MoCo$_{3}$Si$_{4}$ in R3 by OFR2 (remark: doubtful: it includes the strain energy of another functional's geometry) -> E$_{f}$ -0.4 eV per atom
Na$_{2}$CuSbS$_{4}$ in Amm2 by vdW-DF2 (remark: doubtful: it includes the strain energy of another functional's geometry) -> E$_{f}$ -0.6 eV per atom
Ti4Rh4AsP3 in P-43m by PET-OMAD-S (machine-learned potential) -> E$_{f}$ -1.0 eV per atom
B$_{4}$NP$_{2}$As in Pmm2 by r²SCAN+SOC -> E$_{f}$ -0.2 eV per atom
Cd$_{3}$SnSe$_{3}$Te in Amm2 by MACE-MPA-0 (machine-learned potential) -> E$_{f}$ -0.4 eV per atom
oxygen difluoride (OF$_{2}$) in P4$_{2}$/mnm by r²SCAN+D3(BJ) (remark: doubtful) -> E$_{f}$ 0.6 eV per atom
Os2Rh5Cu in I4/mmm by PET-OMat-S (machine-learned potential) -> E$_{f}$ 0.2 eV per atom
SnNi4S4 in I-42m by PET-OMat-S (machine-learned potential) -> E$_{f}$ -0.1 eV per atom
PbHgSn$_{2}$SeS$_{3}$ in Cm by PET-OMat-S (machine-learned potential) -> E$_{f}$ -0.3 eV per atom
Ag$_{4}$Cd$_{2}$SiGeSe$_{4}$Te$_{4}$ in C2 by DFT (PBEsol) -> E$_{f}$ -0.2 eV per atom
HfRu$_{4}$Zn$_{2}$Ge in P4/mmm by r2SCAN meta-GGA -> E$_{f}$ -0.3 eV per atom
zinc tungsten oxide (ZnWO$_{4}$) in C2 by WC (remark: doubtful: it includes the strain energy of another functional's geometry) -> E$_{f}$ -1.9 eV per atom [experiment: ZnWO4 (P2/c): formation enthalpy -1231 kJ/mol, or -2.126 eV/atom (298 K, Kubaschewski's thermochemical tables)]
TiWNiCu in Pm by DFT (PBEsol) -> E$_{f}$ 0.0 eV per atom
CdCu$_{3}$O$_{4}$ in Pm$\bar{3}$n by SevenNet-l3i5 (machine-learned potential) -> E$_{f}$ -0.7 eV per atom
CaBi2HfO6 in R3 by HSE06 hybrid DFT -> E$_{f}$ -2.3 eV per atom
PdCrTe$_{4}$ in P2/m by rev-vdW-DF2 -> E$_{f}$ -0.2 eV per atom
Lu$_{5}$SbBi$_{4}$ in I4/m by MACE-MPA-0 (machine-learned potential) -> E$_{f}$ -0.8 eV per atom
NbTi2Si3C6 in P3m1 by DFT-LDA -> E$_{f}$ 0.0 eV per atom
MgSnSb$_{2}$O$_{8}$ in C2/m by DFT-LDA (remark: doubtful: it includes the strain energy of another functional's geometry) -> E$_{f}$ -1.8 eV per atom
iron distannide (FeSn$_{2}$) in Fddd, ferromagnetic order by r2SCAN meta-GGA (remark: doubtful: it includes the strain energy of another functional's geometry) -> E$_{f}$ 0.2 eV per atom
BeZrIrAl in P-43m by r2SCAN meta-GGA -> E$_{f}$ -0.6 eV per atom
La$_{6}$In$_{3}$PSe$_{2}$ in C2/m by r2SCAN meta-GGA -> E$_{f}$ -1.3 eV per atom
MgCdZn$_{5}$O$_{7}$ in R3m by r2SCAN meta-GGA (remark: doubtful: it includes the strain energy of another functional's geometry) -> E$_{f}$ -1.7 eV per atom
Ag$_{2}$CuAl$_{4}$ in R$\bar{3}$m by MACE-MPA-0 (machine-learned potential) -> E$_{f}$ 0.0 eV per atom
CuAu$_{5}$ in C2/m by r²SCAN-L (remark: doubtful: it includes the strain energy of another functional's geometry) -> E$_{f}$ 0.0 eV per atom
Ba$_{2}$TiSnO$_{6}$ in Fm$\bar{3}$m by SevenNet-0 (machine-learned potential) -> E$_{f}$ -2.7 eV per atom
Ni$_{3}$Ge in P6$_{3}$/mmc by r²SCAN+rVV10 -> E$_{f}$ -0.2 eV per atom [experiment: Ni3Ge (Pm-3m): formation enthalpy -117 kJ/mol]
Ba$_{4}$Pd$_{4}$Li$_{3}$CuZn$_{4}$ in R3m by BEEF-vdW -> E$_{f}$ -0.4 eV per atom
lanthanum lutetium oxide (LaLuO$_{3}$) in P2/c by DFT (PBEsol) -> E$_{f}$ -3.5 eV per atom
ZnAl$_{2}$C in R$\bar{3}$m by HSE06 hybrid DFT (remark: doubtful: it includes the strain energy of another functional's geometry) -> E$_{f}$ 0.1 eV per atom
TiZr$_{6}$Bi in P3 by DFT (PBEsol) -> E$_{f}$ -0.1 eV per atom
Cr2Se3 in P-31c by MS1 (remark: doubtful: it includes the strain energy of another functional's geometry) -> E$_{f}$ -0.7 eV per atom [experiment: Cr2Se3 (γ): formation enthalpy -246.7 kJ/mol (298.15 K, from Gibbs energy at 453 K and calorimetric entropies, electrochemical cell)]